Calculated properties

Within r²SCAN0, monoclinic osmium germanide OsGe2 (C2/m) is found to have a volume of 15 Å³ per atom.
Sr3Cu2Sc2O5S2 (I4/mmm) was studied in PBE0, where its volume equals 15 Å³ per atom. As measured, it has a volume of 15.42 Å³/atom (diffraction).
cubic Sc-Ni compound ScNi (Pm-3m) was studied in HSE06 hybrid DFT, where its volume equals 16 Å³ per atom. In the lab, it shows a volume of 15.94 Å³/atom (diffraction).
Within DFT (PBE), rhombohedral RbTi2(PO4)3 (R-3c) is found to have a volume of 14 Å³ per atom. As measured, RbTi2(PO4)3 (R-3c) has a volume of 12.97 Å³/atom (295 K, diffraction).
Within vdW-DF2, CsBa2SnS4Cl (P21/c) is found to have a volume of 34 Å³ per atom. Experiment gives it a volume of 30.44 Å³/atom (153 K, diffraction).
Within HSEsol, benitoite-type BaTiSi3O9 is found to have a volume of 13 Å³ per atom. Experimentally, it has a volume of 13.31 Å³/atom (diffraction).
monoclinic GeP (C2/m) was studied in B3LYP (remark: it relaxed far from the starting structure), where its volume equals 37 Å³ per atom. When it is measured, the volume is 20.75 Å³/atom (90 K, diffraction).
Be4B (P4/nmm) was studied in vdW-DF3-opt2, where its volume equals 8 Å³ per atom. When Be4B (P4/nmm) is measured, the volume is 8.00 Å³/atom (diffraction).
Within BEEF-vdW, farringtonite (Mg3(PO4)2) is found to have a volume of 13 Å³ per atom. In experiments on it, the volume is 12.24 Å³/atom (296 K, diffraction).
hematite (Fe2O3) was studied in r²SCAN+rVV10, where its volume equals 10 Å³ per atom. In experiments on it, the volume is 10.06 Å³/atom (diffraction).
orthorhombic samarium chromium oxide SmCrO3 (Pnma) was studied in r²SCAN+U, where its volume equals 11 Å³ per atom. In experiments on SmCrO3 (Pm-3m), the volume is 11.50 Å³/atom (diffraction).
Within OFR2, fcc Sr is found to have a volume of 54 Å³ per atom. As measured, it has a volume of 56.32 Å³/atom (diffraction).
Within PBE+D3, B1 NaI is found to have a volume of 32 Å³ per atom. Experiment gives NaI (Fm-3m) a volume of 33.90 Å³/atom (diffraction).
tetragonal Hf-Au compound HfAu2 (I4/mmm) was studied in r²SCAN+D3, where its volume equals 18 Å³ per atom.
scheelite-type CaMoO4 (I41/a) was studied in r2SCAN meta-GGA, where its volume equals 13 Å³ per atom. In the lab, it shows a volume of 12.99 Å³/atom (298 K, diffraction).
Within revPBE, rock-salt BaTe (Fm-3m) is found to have a volume of 46 Å³ per atom. Experimentally, BaTe (Fm-3m) has a volume of 42.62 Å³/atom (diffraction).
Within PBE+D3, monoclinic K3Ta2AsSe11 (Cc) is found to have a volume of 27 Å³ per atom. In experiments on K3Ta2AsSe11 (Cc), the volume is 27.78 Å³/atom (diffraction).
Within BLYP, orthorhombic sodium tungsten oxide Na2W2O7 (Cmce) is found to have a volume of 16 Å³ per atom. Experimentally, Na2W2O7 (Cmce) has a volume of 14.36 Å³/atom (diffraction).
α-Tl was studied in rVV10, where its volume equals 31 Å³ per atom. Experimentally, it has a volume of 28.04 Å³/atom (5 K, diffraction).
Within MS2, PbBi2S4 (Pnma) is found to have a volume of 25 Å³ per atom. Measurements on it find a volume of 25.03 Å³/atom (diffraction).
Within DFT (PBE), Tl3CuNb2Se12 (P21/c) (remark: it relaxed far from the starting structure) is found to have a volume of 29 Å³ per atom. When it is measured, the volume is 26.09 Å³/atom (175 K, diffraction).
RbCu2VS4 (Ama2) was studied in vdW-DF-cx, where its volume equals 22 Å³ per atom. As measured, it has a volume of 22.71 Å³/atom (293 K, diffraction).
Within r²SCAN+D3, δ-YH2 (Fm-3m) is found to have a volume of 12 Å³ per atom. Measurements on it find a volume of 12.02 Å³/atom (diffraction).
cubic diamond (C) was studied in HSEsol, where its volume equals 6 Å³ per atom. In experiments on it, the volume is 5.67 Å³/atom (323 K, diffraction).